Computed values

At the rev-vdW-DF2 level, monoclinic ordered GeS0.25Se0.75 (space group Pm) (pressurized to 4 GPa) shows a volume per atom of 21 Å^3/atom.

According to SevenNet-0 (machine-learned potential), Cr2VAs2I2 (space group C2/m) (+2% biaxial strain in the (001) plane) has a volume per atom of 24 Å^3/atom.

At the SevenNet-0 (machine-learned potential) level, cubic SnZr3 (space group Fm-3m) (uniaxial [111] strain of +1.5%) shows a volume per atom of 22 Å^3/atom. When unstrained SnZr3 (Pm-3n) is measured, the volume is 22.31 Å³/atom (diffraction).

At the GFN1-xTB (tight binding) level, monoclinic Cu5AgI6 (space group Pm) shows a volume per atom of 31 Å^3/atom.

According to PET-OMat-S (machine-learned potential), rhombohedral In3Au2Pd (space group R3m) (pressurized to 4 GPa) has a volume per atom of 22 Å^3/atom.

At the PBE level, ZrO2 (space group P42/nmc) (-1.5% uniaxial strain along [110]) shows a volume per atom of 11 Å^3/atom. When unstrained ZrO2 (P42/nmc) is measured, the volume is 11.13 Å³/atom (diffraction).

According to MACE-MPA-0 (machine-learned potential), trigonal ordered Ge0.25Si0.75 (space group P3m1) has a volume per atom of 21 Å^3/atom.

According to LDA, orthorhombic ZrTa2HfSi4 (space group Pmm2) has a volume per atom of 16 Å^3/atom.

At the PBE+U level, monoclinic Ta2Cr2Mg2O9 (space group C2/c) shows a volume per atom of 12 Å^3/atom.

At the PBEsol level, Au5Pd3Sn8 (space group P-3m1) (+0.75% biaxial strain in the (0001) plane) shows a volume per atom of 21 Å^3/atom.

According to PET-MAD-S 1.6 (machine-learned potential), rhombohedral AlIn3N3As (space group R3m) has a volume per atom of 17 Å^3/atom.

At the MACE-MPA-0 (machine-learned potential) level, cubic aluminium antimonide (space group F-43m) (+1.6% isotropic strain within the (001) plane) shows a volume per atom of 30 Å^3/atom. In the lab, unstrained AlSb (F-43m) shows a volume of 28.86 Å³/atom (diffraction).

According to PET-MAD-S 1.6 (machine-learned potential), orthorhombic Ti3ScC4 (space group Cmmm) (+1.5% isotropic strain within the (010) plane) has a volume per atom of 11 Å^3/atom.

At the PET-OMAD-S (machine-learned potential) level, orthorhombic HgZnSTe (space group Pmm2) shows a volume per atom of 26 Å^3/atom.

At the PBEsol level, rhombohedral dititanium carbide (space group R-3m) (-1.5% isotropic strain within the (10-10) plane) shows a volume per atom of 13 Å^3/atom.

At the PBEsol level, monoclinic yttrium orthotantalate (space group P21) shows a volume per atom of 12 Å^3/atom. Experimentally, YTaO4 (P2/c) has a volume of 12.22 Å³/atom (diffraction).

According to LDA, tetragonal manganese disilicide (space group I4/mmm) has a volume per atom of 11 Å^3/atom.

At the PBE level, orthorhombic SnGeS3Se (space group Ima2) (-1.5% isotropic strain within the (001) plane) shows a volume per atom of 23 Å^3/atom.

According to PBE, 2H-carborundum has a volume per atom of 11 Å^3/atom. In experiments on it, the volume is 10.34 Å³/atom (diffraction).

According to PBE, trigonal Te (space group P3221) has a volume per atom of 35 Å^3/atom. Experiment gives it a volume of 33.99 Å³/atom (diffraction).

According to PBEsol, orthorhombic manganese monoarsenide (space group Pnma) (-1% isotropic strain within the (001) plane) has a volume per atom of 13 Å^3/atom.

At the r²SCAN level, monoclinic ordered SnSe1.25S0.75 (space group Cm) (+2% isotropic strain within the (010) plane) shows a volume per atom of 27 Å^3/atom.

At the PBEsol level, Laves phase Bi2K shows a volume per atom of 35 Å^3/atom.

At the r2SCAN+rVV10 level, hexagonal AgK5Se3 (space group P-62m) shows a volume per atom of 35 Å^3/atom.

At the GFN1-xTB (tight binding) level, tetragonal MoZrS5 (space group I4mm) (pressurized to 6 GPa) shows a volume per atom of 23 Å^3/atom.

At the MACE-MPA-0 (machine-learned potential) level, diamond (carbon) (-3% isotropic strain within the (001) plane) shows a volume per atom of 5 Å^3/atom. When unstrained C (Fd-3m) is measured, the volume is 5.67 Å³/atom (303 K, diffraction).

According to PBE, CdNiO2 (space group Fd-3m) has a volume per atom of 11 Å^3/atom.

According to PBEsol, Cu4Ag2GaSn (space group Amm2) (-2% biaxial strain in the (010) plane) has a volume per atom of 14 Å^3/atom.

According to LDA, cubic vanadium(IV) carbide has a volume per atom of 9 Å^3/atom. Experimentally, VC (Fm-3m) has a volume of 9.14 Å³/atom (diffraction).

According to PET-OMat-S (machine-learned potential), rhombohedral ordered Hg0.5Zn0.5Se (space group R3m) (+1% isotropic strain within the (0001) plane) has a volume per atom of 27 Å^3/atom.

At the r²SCAN level, B2 NiMn (space group Pm-3m) shows a volume per atom of 12 Å^3/atom. In the lab, NiMn (Pm-3m) shows a volume of 13.23 Å³/atom (diffraction).

At the LDA level, orthorhombic VW2Ti3N6 (space group Amm2) (pressurized to 2 GPa) shows a volume per atom of 9 Å^3/atom.